Ag2CoFeO4 in #166 by r2SCAN+U => modulus of rigidity (G) 49 GPa, modulus of elasticity 135 GPa
Cu3GeS4 in Pmn21 by r2SCAN+rVV10 => modulus of rigidity (G) 33 GPa, modulus of elasticity 89 GPa
Si3P4 in #12 by r2SCAN meta-GGA => modulus of rigidity (G) 19 GPa, modulus of elasticity 41 GPa
BeF2 in #137 by r2SCAN+rVV10 => modulus of rigidity (G) 35 GPa, modulus of elasticity 86 GPa
AcGaN2 in #14 by r2SCAN meta-GGA => modulus of rigidity (G) 43 GPa, modulus of elasticity 113 GPa
NaGe3N4 in #41 by r2SCAN+rVV10 => modulus of rigidity (G) 80 GPa, modulus of elasticity 202 GPa
Ta3W2B12 in R-3m by r2SCAN meta-GGA => modulus of rigidity (G) 229 GPa, modulus of elasticity 548 GPa
CoNi4Zn2Si8 in #119 by r2SCAN meta-GGA => modulus of rigidity (G) 60 GPa, modulus of elasticity 162 GPa
InS in #12 by r2SCAN meta-GGA => modulus of rigidity (G) 11 GPa, modulus of elasticity 28 GPa
TaRe2Mn in #225 by r2SCAN meta-GGA => modulus of rigidity (G) 105 GPa, modulus of elasticity 277 GPa
GaSb by r2SCAN+rVV10 => modulus of rigidity (G) 35 GPa, modulus of elasticity 87 GPa [measured: shear modulus = 34.2 GPa (isotropic average of measured elastic constants), Young's modulus = 76 GPa (cubic, 298 K)]
MoON in #187 by r2SCAN meta-GGA => modulus of rigidity (G) 88 GPa, modulus of elasticity 237 GPa
AlGeSe3 in #148 by r2SCAN+rVV10 => modulus of rigidity (G) 22 GPa, modulus of elasticity 56 GPa
Sc2TaN3 in C2/m by r2SCAN meta-GGA => modulus of rigidity (G) 181 GPa, modulus of elasticity 440 GPa
Mn2HF3 in #10 by r2SCAN+U => modulus of rigidity (G) 29 GPa, modulus of elasticity 78 GPa
CuNb2O6 in #14 by r2SCAN+U => modulus of rigidity (G) 61 GPa, modulus of elasticity 163 GPa
Pr4InTe3 in Pm-3m by r2SCAN+rVV10 => modulus of rigidity (G) 31 GPa, modulus of elasticity 80 GPa
HgAsP in #33 by r2SCAN meta-GGA => modulus of rigidity (G) 25 GPa, modulus of elasticity 64 GPa
MnZn3 in P63/mmc by r2SCAN meta-GGA => modulus of rigidity (G) 46 GPa, modulus of elasticity 119 GPa
Pb2Re2O9 in #82 by r2SCAN meta-GGA => modulus of rigidity (G) 5 GPa, modulus of elasticity 12 GPa
SnSe in #194 by r2SCAN+rVV10 => modulus of rigidity (G) 22 GPa, modulus of elasticity 57 GPa [measured: SnSe (Pnma): shear modulus = 9.7 GPa (ultrasonic pulse echo), Young's modulus = 26.4 GPa (ultrasonic pulse echo)]
InBi in #187 by r2SCAN+rVV10 => modulus of rigidity (G) 20 GPa, modulus of elasticity 52 GPa
MnAlGe in Imm2 by r2SCAN meta-GGA => modulus of rigidity (G) 67 GPa, modulus of elasticity 159 GPa
Nb5As4 in I4/m by r2SCAN meta-GGA => modulus of rigidity (G) 67 GPa, modulus of elasticity 169 GPa